Task: estimate the r²SCAN+D4 result for 3R-MoS2 (R3m).
Answer: atomic volume 18 Å³/atom
When MoS2 (R3m) is measured, the volume is 17.61 Å³/atom (diffraction).

Q: What does DFT-r2SCAN give for Al1 Li1 Si1 (Cmmm)?
A: The atomic volume is 22 Å³/atom.
Experiment gives Al1 Li1 Si1 (F-43m) a volume of 17.38 Å³/atom (diffraction).

Q: What does DFT-PBEsol give for N4 Sc4 Y1 (I4/m)?
A: The atomic volume is 13 Å³/atom.

Task: estimate the r²SCAN+U result for Ag2 Ni1 O5 Te1 (P-1).
Answer: atomic volume 14 Å³/atom

Q: What does r²SCAN+rVV10 give for MgIn2Se2S2 (P2/m)?
A: The atomic volume is 22 Å³/atom.

Task: estimate the DFT-PBEsol result for Ge16 In4 Li12 Mg1 Zn12 (I-43m).
Answer: atomic volume 18 Å³/atom

Task: estimate the DFT-r2SCAN result for Au7 Pd5 (P2/m).
Answer: atomic volume 16 Å³/atom

Task: estimate the DFT-PBEsol result for Si1 Zr2 (I4/mcm).
Answer: atomic volume 19 Å³/atom
Measurements on it find a volume of 19.29 Å³/atom (diffraction).

Task: estimate the DFT-r2SCAN result for Bi2 Pd2 Sr1 Ti1 (I-42d).
Answer: atomic volume 24 Å³/atom

Task: estimate the DFT-r2SCAN result for Al2 Cr3 V3 (Ia-3d).
Answer: atomic volume 14 Å³/atom

Q: What does DFT-r2SCAN give for Al2 Cu1 Ni1 (Fm-3m)?
A: The atomic volume is 12 Å³/atom.

Task: estimate the DFT-r2SCAN result for Al2 O13 Si2 Ti3 (P312).
Answer: atomic volume 11 Å³/atom